Calculated properties

tetragonal AuRu2Ti3 (space group No. 123), ruthenium-99 Mössbauer spectra by r²SCAN => δ_IS (Ru, rel. to Ru metal) 0.08 mm/s, eQV_zz(Ru) 0.14 mm/s, electric field gradient V_zz at Ru 1.83 ×10²¹ V/m², asymmetry parameter of the electric field gradient at Ru 0.00
monoclinic CuAg2P2O7 (space group No. 15) by r²SCAN => elastic constant C44 20.0 GPa, elastic constant C55 6.9 GPa, elastic constant C66 21.3 GPa, elastic constant C15 11.9 GPa, elastic constant C25 6.9 GPa, elastic constant C35 17.9 GPa
monoclinic FeCs3O3 (space group No. 14) by HSE => maximum absolute site-projected moment within Fe spheres 3.71 Bohr magnetons, maximum absolute site-projected moment within O spheres 0.21 Bohr magnetons
Gd11Ni4In9 (space group Cmmm) by r²SCAN => volume 24.2 Å^3/atom
monoclinic Se2O5 (space group No. 14) by r²SCAN+rVV10 => effective mass of electrons 1.20 m0
tetragonal GaZn2Mg (space group No. 123) by r²SCAN => elastic constant C11 125 GPa, elastic constant C12 43.0 GPa, elastic constant C13 39.8 GPa, elastic constant C33 118 GPa, elastic constant C44 20.5 GPa, elastic constant C66 16.6 GPa
C11H13ClN2O (space group P-1) by r²SCAN+rVV10 => 2p orbital population per N atom (occupied states) 3.0, centre of gravity of the occupied N 2p states with respect to the top of the valence band -5.87 eV, 3p orbital population per Cl atom (occupied states) 5.7, centre of gravity of the occupied Cl 3p states with respect to the top of the valence band -1.06 eV
Ni4Pd5Ag (space group P4/mmm) by r²SCAN => volume 13.5 Å^3/atom
Rh2CuGa (space group Fm-3m) by r²SCAN => average Bader charge of Rh -0.44 e, average Bader charge of Cu 0.24 e, average Bader charge of Ga 0.64 e
monoclinic Ba4SeSI2 (space group No. 10) by r²SCAN+rVV10 => elastic constant C46 14.6 GPa
SrP6N12H4 (space group Fmm2) by r²SCAN => hull distance 0.0 meV per atom, E_coh per atom 4.55 eV/atom, crystal density 3.00 g/cm^3
Sc4AuSiN (space group Cmcm) by r²SCAN => free-carrier plasma frequency 1.29 eV, RMS Fermi velocity 1.64 ×10⁵ m/s, ρ_0λ product 55.7 ×10⁻¹⁶ Ω m², ħω_p,min 1.28 eV, maximum Drude plasma frequency 1.29 eV, ρλ along the most favorable axis 53.0 ×10⁻¹⁶ Ω m²
Hf2Ga3 (space group Fdd2) by r²SCAN => electric field gradient V_zz at Hf -5.41 ×10²¹ V/m², asymmetry parameter of the electric field gradient at Hf 0.76, abs(C_Q) for Hf 441 MHz, highest Hf NQR frequency 88.7 MHz
spinel Sc2MgSe4 (space group No. 227) by GW (G0W0 from r²SCAN) => calculated direct gap E_g^dir 2.78 eV, quasi-particle pole strength at the valence band top 0.77, quasi-particle pole strength at the conduction band bottom 0.75, calculated E_gap with SO coupling 2.64 eV, calculated direct band gap with SOC 2.64 eV [experimental value: band gap 2.3 eV (powder, optical absorption)]
tetragonal Pt2Cr (space group No. 139) by r²SCAN => logarithmic volume derivative of the magnetic moment 1.09, bulk modulus −V(∂P/∂V) 222 GPa
rhombohedral ScMn2BiO6 (space group No. 146) by HSE => calculated energy gap 1.35 eV
Fr2KYBr6 (space group Fm-3m) by r²SCAN+rVV10 => valence-band separation E_v1 − E_v2 0.00 eV
orthorhombic Sn4Rh4La3 (space group No. 71) by r²SCAN => volume 22.4 Å^3/atom
HfRh2Ag (space group P4/mmm) by r²SCAN => average Bader charge of Hf 1.76 e, average Bader charge of Rh -0.74 e, average Bader charge of Ag -0.29 e
AuSc4N3 (space group P63/mmc) by r²SCAN => bare conduction-electron plasma energy E_p 3.22 eV, minimum Drude plasma frequency over polarization directions 1.70 eV, energy of the lowest plasmon mode 12.72 eV, plasmonic figure of merit −ε′/ε″ at 633 nm 0.15, percentage of solar radiation absorbed by an opaque slab 55 %, visible light transmittance of a 10 nm film 63 %
tetragonal PdLaGe (space group No. 109) by r²SCAN => nearest-neighbour bond length d(Pd–Ge) 2.49 angstrom, nearest-neighbour bond length d(La–Ge) 3.27 angstrom
triclinic PdCl5 (space group No. 2) by r²SCAN+rVV10 => calculated direct gap E_g^dir 0.71 eV
monoclinic Zn3Ir2Ca2 (space group No. 12) by r²SCAN => bulk modulus K 70 GPa
hexagonal AlTi4GeC2 (space group No. 187) by r²SCAN => formation energy per atom -0.84 eV/atom
trigonal AlIn2NaCl6 (space group No. 164) by r²SCAN+rVV10 => hole effective mass in the ab plane 1.0 m0, c-axis hole mass m_h,c 36 m0
monoclinic Ge3Te4 (space group No. 12) by r²SCAN+rVV10 => calculated energy gap 0.00 eV
tetragonal RhNiCaAs2 (space group No. 119) by r²SCAN => mean Bader basin volume V_Bader of Ca 13.5 Å3, mean Bader basin volume V_Bader of Ni 13.6 Å3, mean Bader basin volume V_Bader of Rh 18.8 Å3, mean Bader basin volume V_Bader of As 20.5 Å3
C7H4N2O2Se (space group P21) by r²SCAN+rVV10 => 2p orbital population per N atom (occupied states) 2.7, centre of gravity of the occupied N 2p states with respect to the top of the valence band -4.88 eV, 4p orbital population per Se atom (occupied states) 3.7, centre of gravity of the occupied Se 4p states with respect to the top of the valence band -3.17 eV
monoclinic PbOsP2O8 (space group No. 12) by r²SCAN => separation of the two highest valence bands in the VBM spin channel 0.51 eV
NiIr (space group I41/amd) by r²SCAN (remark: metallic, and in good metals electrons carry most of the heat) => bulk/shear modulus ratio 2.06, longitudinal acoustic velocity 5.38 km/s, transverse wave speed c_T 2.92 km/s, mean acoustic wave velocity 3.26 km/s, Debye temperature θ_D 419 K, κ_min 1.2 W/(m·K)
hexagonal Sn2FeZr3Hf3 (space group No. 189) by r²SCAN => 5s orbital population per Sn atom (occupied states) 1.3, occupied Sn 5s band center relative to the Fermi level -7.90 eV, 5p orbital population per Sn atom (occupied states) 3.0, occupied Sn 5p band center relative to the Fermi level -2.71 eV
trigonal Cu2CaCs3F9 (space group No. 164) by r²SCAN => magnetic moment per atom 0.13 μ_B/atom